Calculations on HfPt3Se4Te4 in P3m1 with LDA yield a calculated bandgap of 0.00 eV.
Calculations on FeMnNi2 in Pmmm with PBE yield an E_form of -0.01 eV/atom.
Calculations on a P dopant on an O site (P(O)) in portlandite CaH2O2 (1 out of 12) with r²SCAN+rVV10 yield a net μ_spin per cell of 1 Bohr magnetons and a largest on-site spin moment of 0.383 Bohr magnetons.
Calculations on a neutral Zr vacancy (V(Zr)) (site 1 of 2) in CrN5Zr4 in Immm (30-atom cell, μ_i = μ_i(pure element)) with PBEsol yield a defect formation energy of 3.28 eV.
Calculations on AlGa2N5Y2 in Cm with PBEsol yield a volume per atom of 11.9 Å^3/atom.
Calculations on a sheet of MoSTe in R3m (1L nanosheet) with HSE06 (remark: doubtful) yield an electron affinity of 4.74 eV.
Calculations on a neutral Br self-interstitial (Br(i)) in BrCaPSr in P4/mmm (32-atom cell, μ_i = μ_i(pure element)) with PBEsol yield a defect formation energy of -0.76 eV.
Calculations on Ge3Sn3N8 in Pm with PET-MAD-S 1.6 (machine-learned potential) yield a volume per atom of 14.5 Å^3/atom.
With PBE+D3(BJ), we obtain for a sheet of InGaSe2 in R3m (2 layers) a mean nearest-neighbour (NN) spacing of 2.573 Å, a thickness between the outermost atoms of 13.28 Å and an average layer spacing d_avg of 8.157 Å.
Calculations on Al7GaTe3Se3S2 in Pm with PBE+D4 yield a hole eff. mass (directional harmonic avg.) of 0.331 m_0.
In the lab, TaSe2 (P63/mmc) shows a volume of 21.58 Å³/atom (diffraction). Calculations on 1T-TaSe2 in P-3m1 with LDA yield a volume per atom of 20.3 Å^3/atom.
Calculations on Cd substituting for Li (next to 4 Ga and 4 Li) in Li2AuGa in F-43m (1 in 16) with PBEsol yield a mean density of states in a window of roughly ±0.4 eV centred on E_F of 0.297 states/eV per atom.
Calculations on a neutral Pb-on-S antisite (Pb(S)) (next to 3 Pb) in Pb6S3Se5Zn2 in Pm (supercell of 32 atoms) with r²SCAN+rVV10 yield a calculated ε(lowest unoccupied) − ε(highest occupied) of 0.000 eV.
Calculations on the (11-20) face of HfN2Ta in P-6m2 (6.0 Å thick film) with LDA yield a mean nearest-neighbour (NN) spacing of 2.072 Å, a z_max − z_min of the slab's atomic positions of 4.464 Å and a minimum distance between any two atoms of 1.988 Å.
With PBEsol, we obtain for a Ni dopant on a Si site (Ni(Si)) (14-fold site) in HfSi4Ti in F222 (1 out of 24) a mean density of states in a window of roughly ±0.4 eV centred on E_F of 0.443 states/eV per atom.
With PBE+D3(BJ), we obtain for a sheet of MoNbS4 in Cm (1L nanosheet) a cleaving energy of 0.59 J/m^2.
With LDA, we obtain for the (11-20) face of AlInSb2 in R3m (6.7 Å thick film) an ionisation energy of 4.97 eV.
Calculations on a neutral Hg-on-Se antisite in Hg2TeSe in P-4m2 (32-atom cell, from the pure elements) with r2SCAN yield a defect formation energy of 1.92 eV.
Calculations on a neutral Hf-on-Ba antisite (Hf(Ba)) (site 2 of 2) in Ba3HfO9Ti2 in Pmm2 (30-atom cell, μ_i = μ_i(pure element)) with PBE (remark: doubtful) yield a defect formation energy of 2.42 eV.
Calculations on the (001) face of C2Hf3N in Immm (9.7 Å thick film) with PBE yield a workfunction of 3.45 eV.
Calculations on the (110) face of Mn2NiZn in P4/mmm (6.1 Å thick film) with PBEsol yield a mean nearest-neighbour (NN) spacing of 2.463 Å, a z_max − z_min of the slab's atomic positions of 4.224 Å and a minimum distance between any two atoms of 2.367 Å.
With r2SCAN, we obtain for a neutral S vacancy (V(S)) in PbSSeSn in Pmm2 (supercell of 32 atoms) a mean outward relaxation of the nearest neighbours around the defect of -0.135 Å and a maximum host-atom displacement of 0.716 Å.
With PET-OMat-S (machine-learned potential), we obtain for a Cl dopant on a S site (Cl(S)) (next to 1 Cd and 3 Hg) in CdHgS2 in P3m1 (1 out of 18) a substitution energy of -0.83 eV.
Calculations on O4TiV in Cmmm with PBEsol yield a mean density of states in a window of roughly ±0.2 eV centred on E_F of 0.461 states/eV per atom, a degree of spin polarisation around E_F of 97.39 % and a largest on-site spin moment of 0.735 Bohr magnetons.